{"formula": "V3Ru", "sg": "Immm, orthorhombic", "xc": "r2SCAN+SOC", "volume [Å³/atom]": 13.2}
{"formula": "Cu2CdPbSTe3", "sg": "Cm", "xc": "r2SCAN+rVV10", "formation energy [eV/atom]": -0.25}
{"formula": "Rb3TlCl4", "sg": "I4/mmm, tetragonal", "xc": "DFT-PBEsol", "volume [Å³/atom]": 34.0}
{"formula": "Ga2Al2PSb3", "sg": "Cm, monoclinic", "xc": "PET-OMat-S (machine-learned potential)", "elastic Debye temperature [K]": 289.5}
{"formula": "GeHfO4", "sg": "Cmmm, orthorhombic", "experiment": "GeHfO4 (I41/a): volume = 10.34 Å³/atom (diffraction)", "xc": "DFT (r2SCAN)", "volume [Å³/atom]": 10.9}
{"formula": "RbVN2", "sg": "I-42d, tetragonal", "xc": "DFT-PBEsol", "formation energy [eV/atom]": -0.83}
{"formula": "TiNbMo2", "sg": "Fm-3m, cubic", "xc": "PET-OMAD-S (machine-learned potential)", "formation energy [eV/atom]": -0.08}
{"formula": "LaIrGe2Si", "sg": "I4mm, tetragonal", "xc": "DFT-PBEsol", "bulk modulus [GPa]": 119}